Computed values

compound	space group	case	experiment	method	remark	result
Pd-Au-Ag-Cu compound PdAuAgCu	I4̄m2	-	-	optPBE-vdW	-	density of states within about 0.2 eV of the Fermi level 0.299 states/eV per atom; mean Fermi velocity 9.137 10⁵ m/s
barium lutetium oxide Ba₃Lu₄O₉	R32	-	-	DFT (PBEsol)	-	bulk modulus 117 GPa
BaCdO2	P3121	-	-	hybrid DFT (HSE06)	-	density 5.973 g/cm³; mean distance to the nearest neighbour 2.256 Å; lattice constant a 6.144 Å; lattice constant c 7.187 Å; mean distance from Cd to its 4 nearest neighbours 2.187 Å
Cu2 Ge1 S1 Te2	Imm2	-1.5% strain applied along the [001] axis	-	DFT (r2SCAN)	-	lowest optical phonon at the zone centre (negative if imaginary) 53.60 cm⁻¹
rock salt lead(II) telluride	Fm3̄m	-	volume = 33.60 Å³/atom (diffraction)	GFN1-xTB (tight binding)	-	volume 30.2 Å³/atom
At1 Ba2 O6 Rb1	R3̄	-	-	DFT (PBEsol)	without LO-TO splitting	top optical phonon 633 cm-1
ordered Cd₀.₆Hg₀.₄Se	I4̄m2	+2% strain applied along the [100] axis	-	Stillinger-Weber (force field)	-	volume 28.1 Å³/atom
Pb2 S1 Te4 Zn3	R3m	-	-	DFT (r2SCAN)	-	mean electron mass 0.71 m_e